compound & space group & system & experimental value & theory & remark & result \\
\hline
KFeO3 & Pm-3m, No. 221 & in the KOsO3 lattice & - & DFT (PBEsol) & doubtful & elastic tensor component C12 54.05 GPa \\
Ni7Si & Fm-3m, No. 225 & - & - & DFT (PBEsol) & - & elastic tensor component C12 193.1 GPa; elastic tensor component C44 137.6 GPa; Poisson's ratio (Voigt–Reuss–Hill average) 0.314; polycrystalline longitudinal elastic wave velocity vl 6.445 km/s; S-wave velocity of the polycrystalline material 3.353 km/s; Debye temperature from elastic constants 512.4 K \\
MnRhCoSi & F-43m, No. 216 & - & - & r2SCAN meta-GGA & - & elastic tensor component C12 177.7 GPa; elastic tensor component C44 122.4 GPa; largest single-site spin moment (m_max) 3.534 μ_B; orbital moment of the most magnetic element 0.016 μ_B; Poisson's ratio (Voigt–Reuss–Hill average) 0.311; polycrystalline longitudinal elastic wave velocity vl 6.476 km/s \\
TiTaFeCo & F-43m, No. 216 & - & - & DFT (PBEsol) & - & elastic tensor component C12 164.7 GPa; elastic tensor component C44 69.19 GPa; largest single-site spin moment (m_max) 1.032 μ_B; Poisson's ratio (Voigt–Reuss–Hill average) 0.350; polycrystalline longitudinal elastic wave velocity vl 5.371 km/s; S-wave velocity of the polycrystalline material 2.577 km/s \\
Mn2GeAl & P4/mmm, No. 123 & - & - & DFT (PBEsol) & - & elastic tensor component C12 159.7 GPa; elastic tensor component C13 165.4 GPa; elastic tensor component C33 207.3 GPa; elastic tensor component C44 105.5 GPa; largest single-site spin moment (m_max) 1.300 μ_B; Poisson's ratio (Voigt–Reuss–Hill average) 0.345 \\
NbMn2Ga & Fm-3m, No. 225 & in the MoMn2Ga lattice & - & r2SCAN meta-GGA & - & elastic tensor component C12 104.4 GPa; elastic tensor component C44 102.7 GPa; largest single-site spin moment (m_max) 3.322 μ_B; Poisson's ratio (Voigt–Reuss–Hill average) 0.285; polycrystalline longitudinal elastic wave velocity vl 5.126 km/s; S-wave velocity of the polycrystalline material 2.812 km/s \\
β-cobalt & - & - & C12 160 GPa (298 K), C44 92 GPa (298 K), Poisson's ratio 0.337 (β (fcc), 298 K); Co (P63/mmc): longitudinal speed of sound 5.73 km/s (polycrystal), transverse speed of sound 3.049 km/s (298 K); Co (cubic close-packed (fcc), nanocrystalline, Fm-3m): ordered moment 1.8 μB (film, 21.6 nm, for Co, 300 K, SQUID magnetometry) & DFT (PBEsol) & - & elastic tensor component C12 199.0 GPa; elastic tensor component C44 165.5 GPa; largest single-site spin moment (m_max) 1.618 μ_B; Poisson's ratio (Voigt–Reuss–Hill average) 0.296; polycrystalline longitudinal elastic wave velocity vl 6.495 km/s; S-wave velocity of the polycrystalline material 3.498 km/s \\
TiFe2Cd & P4/mmm, No. 123 & - & - & r2SCAN meta-GGA & doubtful: it relaxed to a cell whose proportions differ from the given one's by over 8% & elastic tensor component C12 22.22 GPa; elastic tensor component C13 90.40 GPa; elastic tensor component C33 149.4 GPa; elastic tensor component C44 74.48 GPa; largest single-site spin moment (m_max) 2.744 μ_B; orbital moment of the most magnetic element 0.060 μ_B \\
quaternary Heusler CrFeCoGe & F-43m & - & - & r2SCAN meta-GGA & - & elastic tensor component C12 188.4 GPa; elastic tensor component C44 145.6 GPa; largest single-site spin moment (m_max) 2.068 μ_B; Poisson's ratio (Voigt–Reuss–Hill average) 0.350 \\
InSbTe2 & P4/mmm, No. 123 & - & - & GAM & - & elastic tensor component C12 26.34 GPa; elastic tensor component C44 13.50 GPa \\
Mn3Ge & Pm-3m, No. 221 & - & Mn3Ge (hexagonal, P63/mmc): ordered moment 2 μB (for Mn, neutron diffraction) & DFT (PBEsol) & - & elastic tensor component C12 202.4 GPa; elastic tensor component C44 140.4 GPa; largest single-site spin moment (m_max) 1.678 μ_B; Poisson's ratio (Voigt–Reuss–Hill average) 0.357 \\
TiFePd2 & I4/mmm, No. 139 & - & - & DFT (PBEsol) & - & elastic tensor component C12 170.3 GPa; elastic tensor component C13 141.9 GPa; elastic tensor component C33 300.7 GPa; elastic tensor component C44 112.3 GPa; largest single-site spin moment (m_max) 2.591 μ_B; Poisson's ratio (Voigt–Reuss–Hill average) 0.297 \\
TiRhCoPb & F-43m, No. 216 & - & - & DFT (PBEsol) & not the ground state & elastic tensor component C12 170.4 GPa; elastic tensor component C44 65.12 GPa; largest single-site spin moment (m_max) 1.290 μ_B; Poisson's ratio (Voigt–Reuss–Hill average) 0.439; polycrystalline longitudinal elastic wave velocity vl 4.209 km/s; S-wave velocity of the polycrystalline material 1.385 km/s \\
CoNi2Pd & P4/mmm, No. 123 & - & - & DFT (PBEsol) & - & elastic tensor component C12 102.8 GPa; elastic tensor component C13 183.6 GPa; elastic tensor component C33 284.9 GPa; elastic tensor component C44 129.2 GPa; largest single-site spin moment (m_max) 1.767 μ_B; MAE (positive for easy axis) -0.035 meV/atom \\
PdNi2Zn & P4/mmm, No. 123 & - & - & DFT (PBEsol) & - & elastic tensor component C12 180.8 GPa; elastic tensor component C13 159.0 GPa; elastic tensor component C33 240.9 GPa; elastic tensor component C44 100.1 GPa; largest single-site spin moment (m_max) 0.493 μ_B; Poisson's ratio (Voigt–Reuss–Hill average) 0.344 \\
MnTiSb2 & P-3m1, No. 164 & - & - & DFT (PBEsol) & - & elastic tensor component C12 55.48 GPa; elastic tensor component C13 67.13 GPa; elastic tensor component C33 120.8 GPa; elastic tensor component C44 93.81 GPa; largest single-site spin moment (m_max) 3.056 μ_B; Poisson's ratio (Voigt–Reuss–Hill average) 0.260 \\
NpTe & Pm-3m & - & - & DFT (PBEsol) & - & elastic tensor component C12 51.90 GPa; elastic tensor component C44 51.00 GPa; largest single-site spin moment (m_max) 4.260 μ_B; Poisson's ratio (Voigt–Reuss–Hill average) 0.255; polycrystalline longitudinal elastic wave velocity vl 3.348 km/s; S-wave velocity of the polycrystalline material 1.919 km/s \\
MoMnNi2 & I4/mmm & - & - & DFT (PBEsol) & - & elastic tensor component C12 203.2 GPa; elastic tensor component C13 195.5 GPa; elastic tensor component C33 356.7 GPa; elastic tensor component C44 157.9 GPa; largest single-site spin moment (m_max) 1.956 μ_B; Poisson's ratio (Voigt–Reuss–Hill average) 0.305 \\
FeCo3 & I4/mmm, No. 139 & - & - & DFT (PBEsol) & - & elastic tensor component C12 190.0 GPa; elastic tensor component C13 195.3 GPa; elastic tensor component C33 306.1 GPa; elastic tensor component C44 147.9 GPa; largest single-site spin moment (m_max) 2.513 μ_B; Poisson's ratio (Voigt–Reuss–Hill average) 0.310 \\
Co2TaAl & P4/mmm, No. 123 & in the Ti2TaAl lattice & unstrained Co2TaAl (Fm-3m): ordered moment 0.75 μB (for Co) & r2SCAN meta-GGA & - & elastic tensor component C12 14.41 GPa; elastic tensor component C13 7.35 GPa; elastic tensor component C33 100.1 GPa; elastic tensor component C44 40.05 GPa; largest single-site spin moment (m_max) 1.435 μ_B; Poisson's ratio (Voigt–Reuss–Hill average) 0.090 \\
WFe2Ni & P4/mmm, No. 123 & - & - & r2SCAN meta-GGA & - & elastic tensor component C12 263.6 GPa; elastic tensor component C13 176.2 GPa; elastic tensor component C33 286.5 GPa; elastic tensor component C44 179.6 GPa; largest single-site spin moment (m_max) 1.726 μ_B; orbital moment of the most magnetic element 0.042 μ_B \\
AlB2-type chromium diboride & - & - & C12 117.3 GPa (single crystal, 300 K, rectangular parallelepiped resonance), C13 119.7 GPa (single crystal, 300 K, rectangular parallelepiped resonance), C33 343.3 GPa (single crystal, 300 K, rectangular parallelepiped resonance), C44 143.1 GPa (single crystal, 300 K, rectangular parallelepiped resonance), ordered moment 0.5 μB (for Cr, in a cycloidal order, by neutron scattering, on a very thin sample), Poisson's ratio 0.206 (single crystal, 300 K, rectangular parallelepiped resonance) & DFT (PBEsol) & - & elastic tensor component C12 181.9 GPa; elastic tensor component C13 216.0 GPa; elastic tensor component C33 218.7 GPa; elastic tensor component C44 181.4 GPa; largest single-site spin moment (m_max) 0.629 μ_B; Poisson's ratio (Voigt–Reuss–Hill average) 0.267 \\
MnFeCoNi & I-4m2 & - & MnFeCoNi (Fm-3m): Poisson's ratio 0.22 (polycrystal) & DFT (PBEsol) & - & elastic tensor component C12 183.1 GPa; elastic tensor component C13 191.6 GPa; elastic tensor component C33 401.3 GPa; elastic tensor component C44 186.8 GPa; largest single-site spin moment (m_max) 1.912 μ_B; Poisson's ratio (Voigt–Reuss–Hill average) 0.264 \\
Mn2CoGe & F-43m, No. 216 & - & - & DFT (PBEsol) & doubtful & elastic tensor component C12 190.3 GPa; elastic tensor component C44 145.1 GPa; largest single-site spin moment (m_max) 2.651 μ_B; Poisson's ratio (Voigt–Reuss–Hill average) 0.320; polycrystalline longitudinal elastic wave velocity vl 6.176 km/s; S-wave velocity of the polycrystalline material 3.179 km/s \\
MnIrCoPb & F-43m & - & - & DFT (PBEsol) & - & elastic tensor component C12 169.6 GPa; elastic tensor component C44 78.53 GPa; largest single-site spin moment (m_max) 3.515 μ_B; Poisson's ratio (Voigt–Reuss–Hill average) 0.379; polycrystalline longitudinal elastic wave velocity vl 4.196 km/s; S-wave velocity of the polycrystalline material 1.852 km/s \\
VMnFeIn & F-43m & - & - & DFT (PBEsol) & doubtful & elastic tensor component C12 151.7 GPa; elastic tensor component C44 96.44 GPa; largest single-site spin moment (m_max) 1.085 μ_B; Poisson's ratio (Voigt–Reuss–Hill average) 0.314; polycrystalline longitudinal elastic wave velocity vl 5.914 km/s; S-wave velocity of the polycrystalline material 3.081 km/s \\
Mn2GeSn & P4/mmm & - & - & DFT-LDA & not the ground state; doubtful: it relaxed to a cell whose proportions differ from the given one's by over 8% & elastic tensor component C12 131.6 GPa; elastic tensor component C13 124.8 GPa; elastic tensor component C33 162.0 GPa; elastic tensor component C44 12.12 GPa; largest single-site spin moment (m_max) 0.912 μ_B; MAE (positive for easy axis) 0.013 meV/atom \\
MnAl2 & P4/mmm, No. 123 & - & - & DFT (PBEsol) & - & elastic tensor component C12 8.62 GPa; elastic tensor component C13 46.20 GPa; elastic tensor component C33 307.2 GPa; elastic tensor component C44 76.66 GPa; largest single-site spin moment (m_max) 1.390 μ_B; Poisson's ratio (Voigt–Reuss–Hill average) 0.212 \\
rock-salt neptunium monosulfide & - & - & ordered moment 0.9 μB (for Np, 4.2 K) & DFT (PBEsol) & - & elastic tensor component C12 5.49 GPa; elastic tensor component C44 23.14 GPa; largest single-site spin moment (m_max) 3.268 μ_B; Poisson's ratio (Voigt–Reuss–Hill average) 0.280; polycrystalline longitudinal elastic wave velocity vl 3.980 km/s; S-wave velocity of the polycrystalline material 2.200 km/s \\
CoPt3 & I4/mmm & - & CoPt3 (Cu3Au type, Pm-3m): ordered moment 1.64 μB (for Co, atomically ordered) & r2SCAN meta-GGA & - & elastic tensor component C12 207.4 GPa; elastic tensor component C13 194.8 GPa; elastic tensor component C33 340.7 GPa; elastic tensor component C44 114.8 GPa; largest single-site spin moment (m_max) 2.208 μ_B; orbital moment of the most magnetic element 0.046 μ_B \\
FeRh2Al & P4/mmm, No. 123 & - & - & DFT (PBEsol) & - & elastic tensor component C12 174.9 GPa; elastic tensor component C13 180.5 GPa; elastic tensor component C33 308.0 GPa; elastic tensor component C44 132.0 GPa; largest single-site spin moment (m_max) 3.126 μ_B; MAE (positive for easy axis) 0.010 meV/atom \\
La2FeTe & R-3m, No. 166 & - & - & r2SCAN meta-GGA & - & elastic tensor component C12 28.64 GPa; elastic tensor component C13 32.55 GPa; elastic tensor component C33 75.34 GPa; elastic tensor component C44 18.93 GPa; largest single-site spin moment (m_max) 2.428 μ_B; Poisson's ratio (Voigt–Reuss–Hill average) 0.352 \\